Computed values

1. ordered Ta0.5Nb0.5C [R-3m]: WC density of states within about 0.2 eV of the Fermi energy 0.337 states/eV per atom, average electron speed at the Fermi level 7.651 10⁵ m/s
2. tetragonal PbTiO3, +2% (001) biaxial strain: PBEsol volume 12.6 Å3/atom; vs experiment: unstrained PbTiO3 (P4mm): volume = 12.67 Å³/atom (158 K, diffraction)
3. BaPbZrSnO6 [P4mm]: SevenNet-0 (machine-learned potential) ΔE_f -2.34 eV/atom
4. Si3GeO8 [Cmmm]: MACE-MPA-0+D3(BJ) (machine-learned potential) volume 8.3 Å3/atom
5. InGa2N3 [Cmc21]: LDA CBM effective mass 0.11 m0
6. LaPd2Si3 [P6/mmm]: PET-OMat-S (machine-learned potential) (remark: without LO-TO splitting) top zone-centre optical mode 326 cm⁻¹
7. HfCo2NiSi4 [Pm]: PET-OMat-S (machine-learned potential) (remark: without LO-TO splitting) top zone-centre optical mode 482 cm⁻¹
8. Pd3Cd3Sb2 [Pm]: PBEsol shortest Sb nearest-neighbour distance 2.698 Å, distance from Sb to its farthest first-shell neighbor 3.236 Å
9. K4CoO3 [Cc]: PBE+U ΔE_f -1.40 eV/atom
10. SrAl2HfO6 [P4/mmm], under 6 GPa pressure: PBE calculated bandgap energy 2.17 eV
11. monoclinic AlNbO4 [C2/m], +3% (100) biaxial strain: PBE volume 12.5 Å3/atom
12. LiCaAuAl [F-43m]: PBE density of states within about 0.2 eV of the Fermi energy 0.490 states/eV per atom, average electron speed at the Fermi level 5.141 10⁵ m/s
13. NiCu3 [Cmmm], -1.2% biaxial strain in the (100) plane: EAM (force field) volume 11.5 Å3/atom
14. bcc Ta: optB86b-vdW bulk modulus K 205 GPa; vs experiment: bulk modulus = 200 GPa (300 K)
15. ZnSiO3 [Imm2], -2% (010) biaxial strain: PBEsol volume 8.5 Å3/atom; vs experiment: unstrained ZnSiO3 (C2/c): volume = 11.05 Å³/atom (diffraction)
16. PbTiCSn [P3m1]: PBE (remark: doubtful) average electron speed at the Fermi level 2.650 10⁵ m/s
17. Nd2O3 [P-3m1]: PW91 net magnetization 1.20 μB per atom
18. Fe7Co4Ni3 [P4mm], shear strain of +2.25% between the [110] and [001] directions: PBEsol density of states within about 0.4 eV of the Fermi energy 1.058 states/eV per atom, spin polarization near E_F -67.99 %, maximum spin magnetic moment on a single atom 2.705 Bohr magnetons, strain energy 2.131 meV per atom, shear stress τ 2.756 GPa
19. Ga-I, +0.5% (100) biaxial strain: PBEsol (remark: doubtful: the k-mesh, or the interpolation on it, may be too coarse) frequency of the lowest Γ-point optical mode (negative values denote imaginary frequencies) 71.03 cm⁻¹
20. NaI [Cmmm]: PBE+D3(BJ) volume 33.1 Å3/atom; vs experiment: NaI (Fm-3m): volume = 33.90 Å³/atom (diffraction)
21. cubic HfO2 [Fm-3m]: PBE energy per atom referenced to the Pca21 structure 61.72 meV per atom
22. LuMn6Sn4Ge2 [P6/mmm]: PBE ΔE_f -0.20 eV/atom
23. BaFe2PAs [I4mm]: PBE density of states within about 0.2 eV of the Fermi energy 0.557 states/eV per atom
24. diamond (C): PBE (remark: without LO-TO splitting) top zone-centre optical mode 1294 cm⁻¹; vs experiment: highest zone-centre phonon = 1332 cm⁻¹ (diamond, single crystal, T2g, Raman)
25. Ga2Al2SbAs3 [Amm2], under uniaxial strain of +0.75% in the [010] direction: HSE06 calculated bandgap energy 1.16 eV
26. TiNbAlC [P-6m2]: LDA ΔE_f -0.70 eV/atom
27. ordered Ga0.25Al0.75N [Pm]: LDA CBM effective mass 0.29 m0
28. CaSrSn2O6 [P4/mmm], under 8 GPa pressure: rigid-ion Morse (force field) frequency of the lowest Γ-point optical mode (negative values denote imaginary frequencies) -179.9 cm⁻¹
29. ordered Ge0.5Si0.5O2 [C2]: PBEsol shortest Ge nearest-neighbour distance 1.726 Å, distance from Ge to its farthest first-shell neighbor 1.744 Å
30. LuYAl2O6 [Pmma], Pmma-ordered, unlike-pair fraction 33%: r2SCAN ΔE_f -3.59 eV/atom
31. Sb [Pm-3m]: TPSS volume 29.6 Å3/atom; vs experiment: volume = 31.55 Å³/atom (diffraction)
32. ZrPt3Si3Ge [Pm], under 8 GPa pressure: PBEsol volume 15.0 Å3/atom